formula, symmetry, system, functional, result, lab value
TaN, P63/mmc, -, PBE, second-order elastic constant C13 170.1 GPa; second-order elastic constant C33 634.1 GPa; second-order elastic constant C44 208.7 GPa, -
ScAlO3, R3c, at 7.5 GPa, PBEsol, change in cell volume -3.732 %, -
TiN, P63/mmc, with the lattice vectors of MoN, PBE, electronic density of states at the Fermi level N(E_F) 0.560 states/eV per atom; spin polarization near the Fermi level 16.64 %; largest single-site spin moment (m_max) 0.334 μB, -
CaZn3O4, Amm2, -, rigid-ion Morse (force field), lowest zone-center optical phonon frequency (negative if imaginary) 40.83 cm-1, -
ordered AlSe0.5S0.5, -, "sheet, in-plane ε_xx = ε_yy = +1.5%", PBE+D3, conduction band minimum below the vacuum level 3.98 eV, -
ordered In0.5Ga0.25Al0.25As, Cm, -, PBEsol, volume 25.5 A^3/atom, -
SrBi2O6, P-31m, uniaxially strained by +1.5% along [0001], BLYP, volume 18.0 A^3/atom, unstrained SrBi2O6 (P-31m): volume = 15.77 Å³/atom (diffraction)
MgGeN2, P3m1, external pressure of 12 GPa, PBEsol, lowest zone-center optical phonon frequency (negative if imaginary) 145.6 cm-1, -